ordered Sn₀.₅Ge₀.₅Te (P2₁/c, no. 14) by r²SCAN → calculated least direct gap 0.83 eV
perovskite SrBiO₃ by HSE06 → calculated least direct gap 2.02 eV, calculated band gap with spin-orbit coupling 1.06 eV
Sn₂GeS₆ (P3̄1m, no. 162) by HSE06 → calculated least direct gap 2.31 eV
Be2SiO4 (Cc) by HSE06 → calculated least direct gap 6.81 eV, density 2.94 g/cm³, energy above competing phases 67 meV/atom; vs observed: Be2SiO4 (R-3): band gap 8.5 eV (single crystal, 300 K, estimate from VUV reflection and luminescence excitation spectra); Be2SiO4 (phenacite, R-3): density 3 g/cm³
Mg₃N₂ (R3̄, no. 148) by HSE06 → calculated least direct gap 1.04 eV; vs observed: Mg3N2 (anti-bixbyite, Ia-3): band gap 2.8 eV
Sc₃InO₆ (Ia3̄, no. 206) by HSE06 → calculated least direct gap 4.77 eV
BiAsO3 (P2/c) by r²SCANh → calculated least direct gap 3.94 eV, calculated band gap with spin-orbit coupling 3.76 eV, density 6.26 g/cm³, energy above competing phases 83 meV/atom
K₂CdGeO₄ (Pc, no. 7) by HSE06 → calculated least direct gap 4.11 eV, calculated band gap with spin-orbit coupling 3.97 eV, density 3.89 g/cm³, energy above competing phases -19 meV/atom
HfTaO3N (P21) by HSE06 → calculated least direct gap 4.24 eV; vs observed: Ta0.5Hf0.5N0.5O1.5 (alloy, P21/c): smallest direct gap 2.66 eV (diffuse reflectance)
CaHf(BO₃)₂ (R3̄, no. 148) by HSE06 → calculated least direct gap 6.98 eV
ZnGaZrN3 (P63mc) by HSE06 → calculated least direct gap 3.35 eV, calculated band gap with spin-orbit coupling 2.85 eV, density 6.20 g/cm³, energy above competing phases 19 meV/atom
CaHfN₂ (R3̄m, no. 166) by r²SCAN → calculated least direct gap 1.66 eV
Ga₄Sn₃O₁₂ (C2/m, no. 12) by HSE06 → calculated least direct gap 3.62 eV, calculated band gap with spin-orbit coupling 3.62 eV, density 6.16 g/cm³, energy above competing phases 9 meV/atom
ordered W₀.₅Mo₀.₅O₃ (R3m, no. 160) by HSE06 → calculated least direct gap 3.49 eV, density 5.58 g/cm³, energy above competing phases 21 meV/atom
Ba₅Bi₃ (P6₃/mcm, no. 193) by r²SCAN+rVV10 → calculated least direct gap 0.18 eV, calculated band gap with spin-orbit coupling 0.00 eV
Li3Mg2NbO6 (C2/m) by HSE06 → calculated least direct gap 5.25 eV, calculated band gap with spin-orbit coupling 5.25 eV, density 3.89 g/cm³, energy above competing phases 6 meV/atom